* manganese iron arsenide (MnFeAs) (space group P-62m), +0.75% (10-10) biaxial strain: PBE (remark: doubtful) density of states within about 0.2 eV of the Fermi level 0.451 states/eV per atom, spin polarisation near the Fermi level -25.63 %
* ordered Hf0.5Zr0.5N (space group P-6m2): LAK density of states within about 0.2 eV of the Fermi level 0.238 states/eV per atom, mean Fermi velocity 6.534 10⁵ m/s
* scandium cobalt indium nitride (ScCo6InN2) (space group P4/mmm), -1% (001) biaxial strain: PBEsol density of states within about 0.2 eV of the Fermi level 0.672 states/eV per atom, spin polarisation near the Fermi level -18.62 %, largest spin moment on one atom 0.879 μB, energy relative to the unstrained cell 3.037 meV/atom, mean in-plane stress, positive in tension -4.200 GPa
* ordered Hf0.5Ti1.5N (space group Amm2), +1% axial strain in the [010] direction: LDA density of states within about 0.2 eV of the Fermi level 0.482 states/eV per atom
* iron palladium nickel boride (Fe2PdNiB4) (space group Pm): PBEsol (remark: doubtful) density of states within about 0.2 eV of the Fermi level 0.302 states/eV per atom
* hafnium tin selenide (HfSnSe4) (space group P-4m2): PBEsol density of states within about 0.2 eV of the Fermi level 0.203 states/eV per atom
* MoCoGe (space group P-62m): LDA density of states within about 0.2 eV of the Fermi level 1.429 states/eV per atom, spin polarisation near the Fermi level -10.66 %, largest spin moment on one atom 0.381 μB
* Mo-Cr-Sn compound Mo3Cr3Sn2 (space group R32): LDA (VWN) density of states within about 0.2 eV of the Fermi level 0.817 states/eV per atom
* AuGaSSe (space group Cm), +0.5% (001) biaxial strain: r2SCAN+D3(BJ) (remark: doubtful) density of states within about 0.2 eV of the Fermi level 0.090 states/eV per atom
* ordered PdGe0.5Si0.5 (space group P2_1/m), +0.75% axial strain in the [010] direction: LAK density of states within about 0.2 eV of the Fermi level 0.255 states/eV per atom
* rock-salt niobium(III) nitride: r2SCAN+rVV10 density of states within about 0.2 eV of the Fermi level 0.428 states/eV per atom, mean Fermi velocity 9.073 10⁵ m/s
* iron monoboride (space group Pnma), +2.4% [010] uniaxial strain, lateral dimensions fixed: PBEsol density of states within about 0.2 eV of the Fermi level 0.831 states/eV per atom, spin polarisation near the Fermi level -77.96 %, largest spin moment on one atom 1.165 μB, uniaxial stress, positive in tension 10.06 GPa [experiment: unstrained FeB (Pnma): ordered moment 1.1 μB (for Fe, 4 K, magnetisation)]
* LaSi2 (space group P6/mmm): PBEsol density of states within about 0.2 eV of the Fermi level 0.742 states/eV per atom
* Fe-Co-Ni compound Fe2CoNi2 (space group R-3m), -1.5% (0001) biaxial strain: PBEsol density of states within about 0.2 eV of the Fermi level 1.227 states/eV per atom, spin polarisation near the Fermi level -39.27 %, largest spin moment on one atom 2.252 μB, energy relative to the unstrained cell 7.557 meV/atom, mean in-plane stress, positive in tension -6.637 GPa
* C2N3Nb3Ta2 (space group Amm2), -1% (001) biaxial strain: RPBE density of states within about 0.2 eV of the Fermi level 0.491 states/eV per atom
* Na3In (space group I4/mmm), at 2 GPa: WC density of states within about 0.2 eV of the Fermi level 0.509 states/eV per atom, mean Fermi velocity 6.012 10⁵ m/s
* ScFe2 (space group Fd-3m): PBE density of states within about 0.2 eV of the Fermi level 0.759 states/eV per atom, spin polarisation near the Fermi level 22.96 %, largest spin moment on one atom 1.703 μB
* TiCo2Al2 (space group I4mm), -1% uniaxial strain along [100]: PBE density of states within about 0.2 eV of the Fermi level 0.699 states/eV per atom
* lanthanum nickel lithium antimonide (La2NiLiSb4) (space group P-4m2): PBEsol density of states within about 0.2 eV of the Fermi level 0.392 states/eV per atom
* B4C4ScSr (space group P4/m), -1% axial strain in the [110] direction: PBE+SOC density of states within about 0.2 eV of the Fermi level 0.117 states/eV per atom
* Cu3AsSe3S (space group R3m): revPBE density of states within about 0.2 eV of the Fermi level 0.625 states/eV per atom
* ordered W0.5Mo0.5Co3 (space group P-6m2), +1.6% (11-20) biaxial strain: PBEsol density of states within about 0.2 eV of the Fermi level 0.865 states/eV per atom, spin polarisation near the Fermi level -4.13 %, largest spin moment on one atom 0.327 μB
* tantalum tungsten silicide (TaWSi4) (space group C2/m), +1.5% axial strain in the [100] direction: PBE density of states within about 0.2 eV of the Fermi level 0.247 states/eV per atom, energy relative to the unstrained cell 4.187 meV/atom, uniaxial stress, positive in tension 6.110 GPa
* B2 RuAl (space group Pm-3m): r2SCAN density of states within about 0.2 eV of the Fermi level 0.765 states/eV per atom, mean Fermi velocity 5.762 10⁵ m/s, shear modulus (Hill average) 118.5 GPa, Young's modulus (Hill average) 302.2 GPa, elastic constant C11 350.4 GPa, elastic constant C12 160.9 GPa [experiment: shear modulus 106 GPa (polycrystal, experimental column of Table 8), Young's modulus 271 GPa (polycrystal, experimental column of Table 8)]
* Ru-Ni-Al compound Ru2NiAl3 (space group Cmmm), +1.5% (001) biaxial strain: LDA (remark: doubtful: the average over energy may be far from the value at the Fermi level itself, and can even change the other way) density of states within about 0.2 eV of the Fermi level 0.288 states/eV per atom
* PbZnGeS4 (space group R3m): LDA density of states within about 0.2 eV of the Fermi level 0.357 states/eV per atom
* tantalum niobium vanadium nitride (TaNb3VN5) (space group R3m), 2 GPa: r2SCAN density of states within about 0.2 eV of the Fermi level 0.530 states/eV per atom
* CoGePt3Si3 (space group Pm): WC density of states within about 0.2 eV of the Fermi level 0.297 states/eV per atom
* molybdenum gallium arsenide (Mo6GaAs) (space group Pm-3): PBE (remark: doubtful) density of states within about 0.2 eV of the Fermi level 0.470 states/eV per atom
* iron disilicide (space group P4/mmm), -1.5% axial strain in the [100] direction: PBEsol density of states within about 0.2 eV of the Fermi level 0.367 states/eV per atom, mean Fermi velocity 2.379 10⁵ m/s
* hcp elemental ruthenium (space group P6_3/mmc), +0.75% (0001) biaxial strain: rSCAN density of states within about 0.2 eV of the Fermi level 0.763 states/eV per atom, mean Fermi velocity 7.025 10⁵ m/s
* Pd-Fe-Co compound Pd2FeCo (space group Pmm2): LDA density of states within about 0.2 eV of the Fermi level 0.950 states/eV per atom, mean Fermi velocity 2.903 10⁵ m/s, spin polarisation near the Fermi level -67.91 %, largest spin moment on one atom 2.870 μB